formula & symmetry & system & expt. & theory & remark & result \\
\hline
TaW₇ & P2/m, monoclinic & - & - & GFN1-xTB (tight binding) & - & lowest optical phonon frequency at Γ (imaginary shown as negative) 76.43 cm-1 \\
Be₂GeLiSi & P4/nmm, tetragonal & -1.5% equibiaxial strain in (001), other strain components zero & - & LDA & doubtful & DOS within ~0.2 eV of EF 0.189 states/eV per atom \\
HfO₄Zr & Cmmm, orthorhombic & - & - & GGA-PBE & - & a-axis lattice constant 6.896 Å; unit-cell edge length b 6.911 Å; c-axis lattice parameter 3.245 Å; mass density 7.166 g/cm³; avg. NN distance rNN 2.100 Å; shortest Zr–neighbor distance in the first coordination shell 2.112 Å \\
Cd₂HgS₂Se & P3m1, trigonal & - & - & HSE06@PBE & - & calculated direct band gap 0.939 eV \\
Ga₆S₂Se₃Te & P321, trigonal & -1.2% biaxial strain parallel to (0001) & - & HSE06@PBE & - & calculated direct band gap 2.080 eV \\
wurtzite CdS & - & uniaxially strained by -2.4% along [112̄0] & unstrained CdS (P63mc): volume = 25.12 Å³/atom (diffraction) & WC & - & V/N 24.4 Å³/atom \\
InSe & - & 2D sheet & - & LDA & - & electron affinity χ 4.89 eV \\
ScGeSe2I & I-4m2 & -2.4% biaxial strain in the (001) plane, other dimensions held & - & GGA-PBEsol & - & energy difference ΔE with respect to the unstrained lattice 9.859 meV/atom; avg. in-plane stress (+ = tension) -2.368 GPa \\
Lu2TaNbO8 & P2 & - & - & MACE-MPA-0 (machine-learned potential) & - & shear modulus (VRH average) 55.25 GPa; Young's modulus (Voigt–Reuss–Hill average) 143.1 GPa; Poisson's ratio (Voigt–Reuss–Hill average) 0.295; polycrystalline longitudinal sound velocity 4.697 km/s; transverse elastic wave velocity in the polycrystal 2.534 km/s; elastic Debye temperature θD 366.9 K \\
Zr2TiPtSi4 & Pm & +2% biaxial strain in the (100) plane & - & r²SCAN & - & a-axis lattice constant 5.181 Å; unit-cell edge length b 3.884 Å; c-axis lattice parameter 6.629 Å; mass density 6.777 g/cm³; avg. NN distance rNN 2.542 Å; shortest Si–neighbor distance in the first coordination shell 2.423 Å \\
GeSi & P6₃/mmc, hexagonal & - & - & optB88-vdW & - & incompressibility 62 GPa \\
Al₃C₄Zr₂ & P6₃/mmc, hexagonal & uniaxially strained by -2% along [112̄0] & - & GGA-PBE & - & calculated E_gap 0.00 eV \\